First-principles data

Within r2SCAN+U, NaCaMnO4 (space group Cmcm) is found to have a modulus of rigidity (G) of 35 GPa and a Young modulus of 92 GPa. TiFeNi6 (space group P4/mmm) was studied in r2SCAN, where its modulus of rigidity (G) equals 104 GPa and its Young modulus equals 268 GPa. BaZnCoF7 (space group P21/c, #14) was studied in r2SCAN+U, where its modulus of rigidity (G) equals 25 GPa and its Young modulus equals 66 GPa. Ba2NiH5 (space group P4/nmm) was studied in r2SCAN, where its modulus of rigidity (G) equals 22 GPa and its Young modulus equals 55 GPa. Cs3Mg2H7 (space group P21/m) was studied in r2SCAN, where its modulus of rigidity (G) equals 14 GPa and its Young modulus equals 34 GPa. MnC4N4H20Te2 (space group C2/c, #15) was studied in r2SCAN+rVV10, where its modulus of rigidity (G) equals 5 GPa and its Young modulus equals 14 GPa. CuGaSeS (space group I212121, #24) was studied in r2SCAN+rVV10, where its modulus of rigidity (G) equals 35 GPa and its Young modulus equals 92 GPa. Within r2SCAN, TmNiGa (space group Pnma, #62) is found to have a modulus of rigidity (G) of 32 GPa and a Young modulus of 86 GPa. Within r2SCAN+U+rVV10, Mn3(SeO3)4 (space group P21/c) is found to have a modulus of rigidity (G) of 29 GPa and a Young modulus of 71 GPa. Within r2SCAN+rVV10, AgMg2InSe4 (space group Pmn21, #31) is found to have a modulus of rigidity (G) of 14 GPa and a Young modulus of 39 GPa. Within r2SCAN, Ba5Ru2O10 (space group P63/mmc, #194) is found to have a modulus of rigidity (G) of 37 GPa and a Young modulus of 97 GPa. As measured, CeO2 (Fm-3m) has a shear modulus of 82.7 GPa (cubic fluorite, ceramic, ultrasonic shear sound speed and XRD density) and a Young's modulus of 215 GPa (polycrystal, nanoindentation). cubic CeO2 was studied in r2SCAN, where its modulus of rigidity (G) equals 78 GPa and its Young modulus equals 207 GPa. Within r2SCAN, AgZn2Al (space group R-3m) is found to have a modulus of rigidity (G) of 37 GPa and a Young modulus of 99 GPa. Within r2SCAN, In3Te2 (space group R-3m, #166) is found to have a modulus of rigidity (G) of 19 GPa and a Young modulus of 47 GPa. Within r2SCAN, K5Sc3F14 (space group P4/mnc, #128) is found to have a modulus of rigidity (G) of 18 GPa and a Young modulus of 44 GPa. Within r2SCAN, chalcopyrite BeSnAs2 (space group I-42d) is found to have a modulus of rigidity (G) of 47 GPa and a Young modulus of 114 GPa. SbSiTe3 (space group R-3, #148) was studied in r2SCAN+D4, where its modulus of rigidity (G) equals 13 GPa and its Young modulus equals 33 GPa. Within r2SCAN, Ti4PdCu (space group P4/mmm) is found to have a modulus of rigidity (G) of 58 GPa and a Young modulus of 154 GPa. Within r2SCAN, Sc4Pt7Si2 (space group Pbam, #55) is found to have a modulus of rigidity (G) of 74.4 GPa and a Young modulus of 196 GPa. CaSbO2I (space group P21/m, #11) was studied in r2SCAN+rVV10, where its modulus of rigidity (G) equals 18 GPa and its Young modulus equals 48 GPa. MoSeS (space group P-3m1, #164) was studied in r2SCAN+rVV10, where its modulus of rigidity (G) equals 29 GPa and its Young modulus equals 74 GPa. BaNiIr2 (space group R3m, #160) was studied in r2SCAN, where its modulus of rigidity (G) equals 37 GPa and its Young modulus equals 98 GPa. SrCu3Mn4O12 (space group Im-3, #204) was studied in r2SCAN+U, where its modulus of rigidity (G) equals 131 GPa and its Young modulus equals 328 GPa. Within r2SCAN+rVV10, BeB2C2 (space group Pmmn, #59) is found to have a modulus of rigidity (G) of 164 GPa and a Young modulus of 389 GPa.